DFT results

We ran HSE06 on ordered Ga₀.₂Al₀.₈N in Immm (-1.5% uniaxial strain along [010]) and found that its calculated smallest direct gap is 4.734 eV.

We ran r²SCAN on K2CaTe2 in Ibam and found that its volume is 43.2 Å³ per atom.

When MgAl₂GeN₄ in I-42m is calculated with GW (G0W0 from HSE06), the calculated band gap is 5.26 eV.

When BaSr5SPo3Te2 in Cm is calculated with PET-MAD-S 1.6 (machine-learned potential), the volume is 37.6 Å³ per atom.

When CrB-type YGe in Cmcm is calculated with LDA, the density of states within about 0.2 eV of the Fermi level is 0.524 states/eV per atom and the mean Fermi velocity is 4.431 10⁵ m/s.

When Sr₂AuSb in P4/mmm is calculated with PBEsol, the lowest optical phonon at the zone centre (negative if imaginary) is 31.71 cm⁻¹, the resistivity from phonons at 300 K (in the basal plane) is 108.2 μΩ cm, the resistivity from phonons at 300 K (along c) is 21.97 μΩ cm, the electron-phonon coupling constant λ is 0.452 and the electrons' mean free path at 300 K is 6.460 nm.

When MgHfZnGa in Pmmm is calculated with PET-OMat-S (machine-learned potential), the shear modulus (Hill average) is 51.02 GPa, the Young's modulus (Hill average) is 127.9 GPa, the Poisson's ratio (Hill average) is 0.254, the longitudinal speed of sound in a polycrystal is 4.424 km/s, the transverse speed of sound in a polycrystal is 2.541 km/s and the elastic Debye temperature is 322.1 K.

We ran PBEsol on Zr₆GaZn in P-6m2 and found that its bulk modulus is 105 GPa.

We ran HLE17 on CuGa₃As₂Se₂ in P-4m2 and found that its mean electron mass is 0.05 electron masses.

When ordered Sc₀.₅In₀.₅N in Cm is calculated with PBEsol, the calculated band gap is 1.50 eV.

When AgCu₈ in I4/mmm (+2.4% biaxial strain in the (001) plane) is calculated with PBEsol, the mean in-plane stress, positive in tension is 1.918 GPa.

We ran r²SCAN on MgSnCl₆ in R-3 and found that its static permittivity is 8.7.

When chalcopyrite ZnGeP2 in I-42d (+3.6% biaxial strain in the (001) plane, other dimensions held) is calculated with MACE-MPA-0 (machine-learned potential), the energy relative to the unstrained cell is 25.09 meV/atom and the mean in-plane stress, positive in tension is 5.019 GPa.

We ran HSE06 on ZnSe (at 0.5 GPa) and found that its volume is 23.0 Å³ per atom. As measured, ZnSe (F-43m) at ambient pressure has a volume of 22.55 Å³/atom (diffraction).

When LaCo2PbSi in I4mm is calculated with HSE06, the lowest optical phonon at the zone centre (negative if imaginary) is 116.9 cm⁻¹.

When bcc Ta (-1.5% biaxial strain in the (111) plane, other dimensions held) is calculated with PBEsol, the density of states within about 0.2 eV of the Fermi level is 1.294 states/eV per atom, the mean Fermi velocity is 6.233 10⁵ m/s, the Drude plasma energy (mean over directions) is 9.414 eV, the Drude plasma energy (in the basal plane) is 9.411 eV, the Drude plasma energy (along c) is 9.420 eV and the resistivity times mean free path, ρλ (mean over directions) is 3.994 10⁻¹⁶ Ω m². As measured, unstrained Ta (Im-3m) has a plasma energy of 6.2 eV and a plasma energy of 7.2 eV (295 K, Drude fit).

When RbPbIrH6 in F-43m is calculated with PBEsol, the lowest optical phonon at the zone centre (negative if imaginary) is 39.76 cm⁻¹, the mean electronic relative permittivity is 5.548, the long-wavelength refractive index (mean over directions) is 2.356 and the birefringence (extraordinary less ordinary index) is 0.000.

When ordered BeZn₁.₅Cd₀.₅SeTe₂ in C2 is calculated with r²SCAN, the lowest optical phonon at the zone centre (negative if imaginary) is 46.53 cm⁻¹, the mean electronic relative permittivity is 7.135 and the long-wavelength refractive index (mean over directions) is 2.671.

We ran r²SCAN on ordered Sn₀.₅Ge₀.₂₅Si₀.₂₅ in P3m1 and found that its density of states within about 0.2 eV of the Fermi level is 0.143 states/eV per atom.

When AlNbO₄ in F-43m is calculated with SCAN, the energy of formation is -2.95 eV per atom.

When RbB₂NbO₆ in R-3 is calculated with N12 (remark: doubtful), the hole mass (harmonic mean over directions) is 2.076 m_e.

When ordered Mg₀.₂₅Cd₀.₇₅S in P3m1 (-1.5% uniaxial strain along [0001]) is calculated with PBEsol, the static permittivity is 8.7.

We ran r²SCAN+D3(BJ)-ATM on ordered HfZrGe₀.₅Si₀.₅ in C2 and found that its volume is 19.1 Å³ per atom.

We ran r²SCAN on VB₂ in P6₃/mmc (remark: without LO-TO splitting) and found that its top optical phonon is 998 cm⁻¹.

We ran HSE06 on half-Heusler TiIrSb (at 2 GPa) (remark: without LO-TO splitting) and found that its top optical phonon is 240 cm⁻¹.

We ran MEAM (force field) on V₂Pd in Fd-3m and found that its bulk modulus is 187 GPa.

We ran PET-OMAD-S (machine-learned potential) on HfSH₂ in R3m and found that its energy of formation is -0.96 eV per atom.

When Ta2WMo3 in P4/mmm is calculated with r²SCAN-L, the density of states within about 0.2 eV of the Fermi level is 0.479 states/eV per atom.

When AgAcPH in P4/nmm (+3.6% shear strain between [100] and [001]) is calculated with r²SCAN, the mean distance to the nearest neighbour is 2.613 Å, the shortest distance from H to its first shell of neighbours is 2.562 Å and the longest distance from H to its first shell of neighbours is 2.621 Å.

When KLi2SbS4 in I-42m (+3% shear strain between [110] and [001]) is calculated with PBEsol (remark: without LO-TO splitting), the top optical phonon is 374 cm⁻¹.

When LuGaCO in R-3m is calculated with HSE06, the lowest optical phonon at the zone centre (negative if imaginary) is 69.37 cm⁻¹.

We ran HSE06 on ordered Al₀.₇₅Ga₀.₂₅O in P1 (+1.2% uniaxial strain along [001]) and found that its calculated smallest direct gap is 3.679 eV.